DFT results

1. ZnBaOSe [P3m1, #156]: r²SCAN+rVV10 average electron effective mass 0.21 mₑ
2. InCu2 [Cmcm, #63], at a pressure of 8 GPa: r2SCAN meta-GGA N(E) within ~0.2 eV of E_F 0.255 states/eV per atom
3. fluorite-type In2Au, [110] axis strained uniaxially by +0.75%: CHGNet 0.3.0 (machine-learned potential) (remark: without LO-TO splitting) highest-frequency Γ mode without LO–TO splitting 67 1/cm
4. GaTa2C [R-3m, #166]: r2SCAN meta-GGA room-temperature resistivity 32.1 uOhm cm
5. GaRb4I5 [I4, #79]: DFT-LDA calculated minimum vertical band gap 3.235 eV
6. Ag2Cs3Cl2Br3 [I4/mmm, #139]: r2SCAN meta-GGA mean electronic dielectric constant ε_∞ 2.884, directionally averaged long-wavelength refractive index 1.698, double refraction (n_e − n_o) -0.033
7. TiK2F4Cl2 [C2/m, #12]: HSE06 hybrid DFT average distance d_avg from K to the 4 nearest atoms 2.809 Å
8. Sr2PbO4-type SnCd2O4, (100) biaxial strain, ε = +2.4%: MACE-MPA-0 (machine-learned potential) average volume per atom 13.6 A^3/atom [observed: unstrained SnCd2O4 (Pbam): volume 12.51 Å³/atom (diffraction)]